Within r2SCAN-L, NbSi [#62] is found to have a ΔH$_{f}$ of -0.50 eV atom⁻¹.

BaCu3In [I4mm] was studied in DFT-r2SCAN, where its ΔH$_{f}$ equals -0.04 eV atom⁻¹.

Within DFT-r2SCAN, As2GaN3 [P3m1] is found to have a ΔH$_{f}$ of 0.38 eV atom⁻¹.

ordered AgGa$_{0.5}$In$_{0.5}$S$_{2}$ [#82] was studied in DFT-PBEsol, where its ΔH$_{f}$ equals -0.48 eV atom⁻¹.

Within BLYP, O$_{6}$Ta$_{3}$Zr [#148] (remark: doubtful: it includes the strain energy of another functional's geometry) is found to have a ΔH$_{f}$ of -2.76 eV atom⁻¹.

Al$_{2}$AsInP$_{2}$ [#44] was studied in DFT (LDA), where its ΔH$_{f}$ equals -0.44 eV atom⁻¹.

Al$_{4}$CuO$_{8}$Sc [#160] was studied in DFT-PBEsol, where its ΔH$_{f}$ equals -2.77 eV atom⁻¹.

ordered Mg$_{0.5}$Cd$_{0.5}$S$_{0.25}$Te$_{0.75}$ [#8] was studied in PET-OMAD-S (machine-learned potential), where its ΔH$_{f}$ equals -0.68 eV atom⁻¹.

Pb5Se4Te [I4/mmm] was studied in DFT-HSE06, where its ΔH$_{f}$ equals -0.56 eV atom⁻¹.

Within DFT-r2SCAN, BaTi2N3 [Immm] is found to have a ΔH$_{f}$ of -1.58 eV atom⁻¹.

HfV2Ga4 [I4/mmm] was studied in DFT-PBEsol, where its ΔH$_{f}$ equals -0.41 eV atom⁻¹.

Within optB88-vdW, Ag$_{2}$AuIn$_{2}$Sb [#166] (remark: doubtful: it includes the strain energy of another functional's geometry) is found to have a ΔH$_{f}$ of 0.03 eV atom⁻¹.

Within PET-OMAD-S (machine-learned potential), CaLaMg$_{2}$ [#225] is found to have a ΔH$_{f}$ of -0.11 eV atom⁻¹.

In$_{3}$Sn [#139] was studied in PET-OMat-S (machine-learned potential), where its ΔH$_{f}$ equals -0.01 eV atom⁻¹.

Within DFT-r2SCAN, Li$_{5}$O$_{4}$Tl [#10] is found to have a ΔH$_{f}$ of -1.75 eV atom⁻¹.

CuAu-ordered CuInS$_{2}$ [#115] was studied in optB88-vdW, where its ΔH$_{f}$ equals -0.66 eV atom⁻¹. In the lab, CuInS2 (I-42d) shows a formation enthalpy of -221.7 kJ/mol.

ordered SnS$_{1.5}$Te$_{0.25}$Se$_{0.25}$ [#6] was studied in DFT (LDA) (remark: doubtful: it includes the strain energy of another functional's geometry), where its ΔH$_{f}$ equals -0.41 eV atom⁻¹.

Within DFT (LDA), C$_{4}$SiTi$_{2}$V [#156] (remark: doubtful: it includes the strain energy of another functional's geometry) is found to have a ΔH$_{f}$ of -0.02 eV atom⁻¹.

HfMgN$_{4}$Sc$_{2}$ [#10] was studied in r2SCAN-L (remark: doubtful: it includes the strain energy of another functional's geometry), where its ΔH$_{f}$ equals -1.87 eV atom⁻¹.

Within RPA@r2SCAN, NbPt$_{2}$ [#139] is found to have a ΔH$_{f}$ of -0.73 eV atom⁻¹.

Within DFT-HSE06, AsGa$_{2}$InN$_{2}$ [#156] is found to have a ΔH$_{f}$ of -0.09 eV atom⁻¹.

HfFe5 [Cmmm] was studied in DFT-PBEsol, where its ΔH$_{f}$ equals -0.05 eV atom⁻¹.

Ge$_{2}$LaPtSn [#107] was studied in OFR2, where its ΔH$_{f}$ equals -0.72 eV atom⁻¹.

Ti3TaNb2W3Al3 [Cmm2] was studied in DFT-r2SCAN, where its ΔH$_{f}$ equals -0.25 eV atom⁻¹.